| Compound | Symmetry | Functional | Result | observed |
|---|---|---|---|---|
| V3Cr3Si2 | Pmm2 | DFT (r2SCAN) | magnetic moment 0.00 μB/atom | - |
| orthorhombic Y3MgCu2AgIn2 | Amm2 | DFT (r2SCAN) | worst-axis resistivity scaling figure of merit ρ_0 × λ 29.1 ×10⁻¹⁶ Ω m² | - |
| LaY2ScIn4 | R-3m | DFT (r2SCAN) | EFG tensor eigenvalue V_zz for La -0.20 ×10²¹ V/m²; η_Q(La) 0.00; size of the La NMR quadrupolar coupling C_Q 0.986 MHz; highest zero-field quadrupole resonance frequency of the La nuclei 0.211 MHz; EFG tensor eigenvalue V_zz for Y 0.31 ×10²¹ V/m²; η_Q(Y) 0.00 | - |
| orthorhombic Cs2Be3S4 | Ibam | DFT (r2SCAN) | size of the S NMR quadrupolar coupling C_Q 5.61 MHz; highest zero-field quadrupole resonance frequency of the S nuclei 3.10 MHz | - |
| triclinic C16H12Cl2O4 | P-1 | hybrid DFT (HSE06) | calculated minimum vertical gap between the valence and conduction bands 4.43 eV; calculated band gap with SOC 4.38 eV | - |
| CoNi3 | Pmmn | DFT (r2SCAN) | elastic constant C11 405 GPa; elastic constant C12 124 GPa; elastic constant C13 134 GPa; elastic constant C22 377 GPa; elastic constant C23 176 GPa; elastic constant C33 353 GPa | - |
| orthorhombic CsPbInF6 | Imma | DFT (r2SCAN) | electron m* (∥ a) 0.91 mₑ; effective electron mass in the b direction 1.0 mₑ; electron mass parallel to the c-axis 1.3 mₑ | - |
| triclinic Rh3IrCu | P-1 | DFT (r2SCAN) | ΔE_f 0.03 eV/atom | - |
| monoclinic Na3UTe4 | P2/c | r²SCAN+rVV10 | density-of-states mass of conduction electrons 13 mₑ; effective conduction band density of states (300 K) 1.1e+21 per cm³; energy separation to the next conduction band of the same spin 0.00 eV; hole eff. mass 1.5 mₑ; DOS effective mass m*_DOS (holes) 3.8 mₑ; N_v at 300 K 1.9e+20 per cm³ | - |
| YScInAl | P4mm | DFT (r2SCAN) | EFG tensor eigenvalue V_zz for In -0.88 ×10²¹ V/m²; η_Q(In) 0.00; size of the In NMR quadrupolar coupling C_Q 16.4 MHz; highest zero-field quadrupole resonance frequency of the In nuclei 2.74 MHz; EFG tensor eigenvalue V_zz for Al -0.07 ×10²¹ V/m²; η_Q(Al) 0.00 | - |
| triclinic C6H28As4N2O20Zn4 | P-1 | r²SCAN+rVV10 | Bader partial charge averaged over N sites -1.10 e; Bader partial charge averaged over H sites 0.31 e; Bader partial charge averaged over Zn sites 1.43 e; Bader partial charge averaged over C sites 0.25 e; Bader partial charge averaged over As sites 2.83 e; Bader partial charge averaged over O sites -1.26 e | - |
| tetragonal NdZn11 | I41/amd | DFT (r2SCAN) | V/N 15.5 A^3/atom | volume = 16.07 Å³/atom (diffraction) |
| tetragonal Cr3Rh4Ga | I4/mmm | DFT (r2SCAN) | Bader partial charge averaged over Cr sites 0.88 e; Bader partial charge averaged over Rh sites -0.77 e; Bader partial charge averaged over Ga sites 0.41 e | - |
| orthorhombic Y6RhZn5 | Cmmm | DFT (r2SCAN) | interband part of Im ε(ω) at a photon energy of 0.5 eV 56; interband part of Im ε(ω) at a photon energy of 0.75 eV 35; interband part of Im ε(ω) at a photon energy of 1 eV 29; interband part of Im ε(ω) at a photon energy of 1.25 eV 22; interband part of Im ε(ω) at a photon energy of 1.5 eV 16; interband part of Im ε(ω) at a photon energy of 2 eV 13 | - |
| monoclinic RbEu(SeO4)2 | C2/m | r²SCAN shifted to the HSE06 gap | direct absorption onset at α = 1 μm⁻¹ 3.53 eV; calculated absorption onset energy minus bandgap 0.05 eV; direct absorption onset at α = 10 μm⁻¹ 4.00 eV; direct absorption coefficient at 589 nm 0.00 per μm; theoretical maximum power conversion efficiency of a 0.5 μm thick solar cell from direct absorption 1.1 % | - |
| FeRuP4 | P2/m | DFT (r2SCAN) | energy offset between the first and second valence bands 0.33 eV | - |
| monoclinic Gd2O2(SO4) | C2/c | DFT (r2SCAN) | magnetic moment 0.00 μB/atom | - |
| LaAsP4 | P21/m | DFT (r2SCAN) | valence-band hole effective mass at an angle of 14° to a 0.48 mₑ; hole effective mass m_h* at 14° from the (001) normal 2.4 mₑ; effective mass of holes in the b direction 2.8 mₑ | - |
| Ca2ScIrO6 | C2/m | DFT (r2SCAN) | size of the Sc NMR quadrupolar coupling C_Q 5.61 MHz; highest zero-field quadrupole resonance frequency of the Sc nuclei 1.14 MHz | - |
| monoclinic Ba2InBiSb | P21/m | r²SCAN+rVV10 | number of electrons in occupied 5p states per Ba atom 6.0; occupied Ba 5p band center relative to the Fermi level -14.52 eV; number of electrons in occupied 5s states per In atom 1.4; occupied In 5s band center relative to the Fermi level -5.61 eV; number of electrons in occupied 5p states per In atom 2.0; number of electrons in occupied 6s states per Bi atom 1.8 | - |
| ScZrPd2Zn2 | P-3m1 | DFT (r2SCAN) | minimum palladium–zinc bond distance d_min 2.55 Å; minimum scandium–zinc bond distance d_min 2.95 Å; minimum zirconium–palladium bond distance d_min 2.96 Å | - |
| La2ScPt3Al4 | P-4m2 | DFT (r2SCAN) | interband part of Im ε(ω) at a photon energy of 0.5 eV 63; interband part of Im ε(ω) at a photon energy of 0.75 eV 50; interband part of Im ε(ω) at a photon energy of 1 eV 37; interband part of Im ε(ω) at a photon energy of 1.25 eV 22; interband part of Im ε(ω) at a photon energy of 1.5 eV 22; interband part of Im ε(ω) at a photon energy of 2 eV 15 | - |
| monoclinic C5H7N5O2S | P21/c | r²SCAN+rVV10 | ΔE_f -0.08 eV/atom | - |
| triclinic MnSnO(PO4) | P-1 | r²SCAN+U shifted to the HSE06 gap | index of refraction at 589 nm for light polarized 20° from the c-axis 1.95; n (λ = 589 nm, E at 20° to a) 2.03; refractive index for 589 nm light polarised at an angle of 8° to the b-axis 2.34 | - |